Calculated properties

LDA gives Cd3Hg3SeTe5 [P3m1] (on the lattice of Hg3Zn3SeTe5) a theoretical band gap of 0.00 eV.
r2SCAN gives CsNiCl3-type caesium cadmium bromide (+1% uniaxial strain along [0001], other dimensions held) a theoretical band gap of 3.40 eV. In the lab, unstrained CsCdBr3 (P63/mmc) shows an optical gap of 4.1 eV (experimental value quoted from earlier work).
PBEsol gives ordered InSb0.25P0.75 [P-43m] (+1.6% biaxial strain in the (001) plane) a theoretical band gap of 0.00 eV.
LDA gives greenockite (cadmium sulphide) (-1% biaxial strain in the (10-10) plane) a theoretical band gap of 1.01 eV. Experiment gives unstrained CdS (greenockite, P63mc) a band gap of 2.4 eV.
HSE06@PBE gives AlBN2 [R3m] (+2% biaxial strain in the (0001) plane) a theoretical band gap of 4.58 eV.
HSE06 predicts that O2PbSeTi [P4/mmm] (remark: doubtful: the step to a band edge, which was taken from another method's bands, may not hold here) has a theoretical band gap of 0.50 eV.
LDA predicts that In3P2Sb [P3m1] (on the lattice of In3As2Sb) has a theoretical band gap of 0.00 eV.
PBEsol predicts that zirconium tungsten germanide (ZrWGe2) [Immm] has a theoretical band gap of 0.00 eV.